DFT results

ScZrIr2 (Cmmm) / mBEEF / volume 17.0 Å³/atom
Pb2ZnSSe2 (Imm2) / AM05 / formation energy -0.52 eV/atom
CdGeBi2 (I-42d), on the lattice of CdPbBi2 / r²SCAN / mean distance to the nearest neighbour 2.921 Å / mean distance from the Ge site to its 4 nearest neighbours 2.882 Å
AlBN2 (Pmn21), +3% biaxial strain in the (100) plane, other dimensions held / DD-RSH-CAM / theoretical smallest direct gap 6.701 eV
Ti2IrN (R-3m) / HSE06 / density of states within about 0.2 eV of the Fermi level 0.524 states/eV per atom / mean Fermi velocity 5.064 10⁵ m/s
Cd5HgSe4Te2 (P3m1) / HSE06 / theoretical band gap 0.55 eV
Ti2VAlC2 (P63mc) / GGA-PBEsol / elastic constant C33 330.4 GPa / elastic constant C44 148.4 GPa / Poisson's ratio (Hill average) 0.189 / longitudinal speed of sound in a polycrystal 8.911 km/s / transverse speed of sound in a polycrystal 5.517 km/s / elastic Debye temperature 795.8 K
Mg2Rh3In (Cmmm) / HSE12s / theoretical band gap 0.00 eV
Cs3Na3As2 (R-3m) / GGA-PBEsol / theoretical band gap 0.26 eV
ZrMn2O6 (P-31m), on the lattice of TiMn2O6 / r2SCAN+rVV10 / magnetic moment 0.67 μB/atom
GaAl2B2As5 (R3m) / sX-LDA / theoretical band gap 0.69 eV
Hf2MoFe (Fm-3m) / MACE-MPA-0 (machine-learned potential) (remark: without LO-TO splitting) / highest zone-center phonon 198 cm-1
SnCd4Se5 (I-4), +3% biaxial strain in the (001) plane / HSE06 / theoretical smallest direct gap 2.091 eV
TiCoAgCu (F-43m) / MS-PBEl / density of states within about 0.2 eV of the Fermi level 0.516 states/eV per atom / mean Fermi velocity 3.824 10⁵ m/s / spin polarisation near the Fermi level 31.58 % / largest spin moment on one atom 1.605 μB
CaCu (Cmcm) / r²SCAN / density 3.651 g/cm³ / mean distance to the nearest neighbour 2.716 Å / lattice constant a 4.141 Å / lattice constant b 10.74 Å / lattice constant c 4.241 Å / mean distance from the Cu site to its 9 nearest neighbours 2.943 Å [observed: CaCu (α, Pnma): density 3.52 g/cm³ (X-ray diffraction)]
BaSrZnMoO6 (F-43m) / TM / electron effective mass 1.50 m_e
Sc8Zr2ZnHg (I4/mmm) / vdW-DF-cx / density of states within about 0.4 eV of the Fermi level 1.414 states/eV per atom
MgSeO4 (I-4), -0.75% biaxial strain in the (001) plane / GGA-PBEsol / lowest optical phonon at the zone centre (negative if imaginary) 94.52 cm⁻¹ / mean electronic relative permittivity 2.208 / long-wavelength refractive index (mean over directions) 1.486 / birefringence (extraordinary less ordinary index) 0.009
PdSn2 (Fm-3m) / r2SCAN+rVV10 / formation energy -0.39 eV/atom [observed: PdSn2 (I41/acd): formation enthalpy -150 kJ/mol (at 300 K, by direct drop calorimetry)]
HfZrW4 (F-43m) / r²SCAN / electron-phonon coupling constant λ 0.206 / electrons' mean free path at 300 K 16.77 nm
CaCu2Se2 (P-3m1) / GGA-PBEsol / hole mass (harmonic mean over directions) 0.228 m_e / elastic constant C11 125.2 GPa / elastic constant C12 51.83 GPa / elastic constant C13 45.31 GPa / elastic constant C33 123.5 GPa
Cd3Hg3S2Se4 (P3m1) / PET-OMat-S (machine-learned potential) / formation energy -0.40 eV/atom
ZrMo5Ge2 (P-4m2) / GGA-PBEsol / lowest optical phonon at the zone centre (negative if imaginary) 137.2 cm⁻¹ / resistivity from phonons at 300 K (in the basal plane) 25.22 μΩ cm / resistivity from phonons at 300 K (along c) 33.54 μΩ cm / electron-phonon coupling constant λ 0.463 / electrons' mean free path at 300 K 5.011 nm
TlHF2 (R-3m), -1% uniaxial strain along [0001] / r²SCAN / volume 19.4 Å³/atom
CO2 (P42/mnm), at 6 GPa / HSE06+D3 / lattice constant a 3.887 Å / lattice constant c 4.415 Å / density 2.192 g/cm³ / mean distance to the nearest neighbour 1.159 Å / shortest distance from O to its first shell of neighbours 1.159 Å / longest distance from O to its first shell of neighbours 1.159 Å [observed: CO2 (solid, Pa-3) at ambient pressure: density 1530 kg/m³ (194 K)]
MoAgPt (I4mm), on the lattice of MoRhPt / GGA-PBEsol (remark: doubtful) / Drude plasma energy (along c) 4.676 eV
Zr6ZnP2 (P-62m) / r²SCAN / volume 19.2 Å³/atom
HfRhPdAg (Pmmm) / PET-MAD-S 1.6 (machine-learned potential) / formation energy -0.58 eV/atom
Cr3Al (Fm-3m), on the lattice of Co3Al / r²SCAN (remark: doubtful) / lowest optical phonon at the zone centre (negative if imaginary) 284.8 cm⁻¹
LiAuMoSe4 (I-4) / r²SCAN / formation energy -0.43 eV/atom
InAlSe2Te (Cm) / r2SCAN+D3(BJ) / volume 26.0 Å³/atom
Zr4Hf4SiGe3 (I4mm), on the lattice of Zr4Ti4SiGe3 / r²SCAN / mean distance to the nearest neighbour 2.706 Å / mean distance from the Hf site to its 8 nearest neighbours 2.742 Å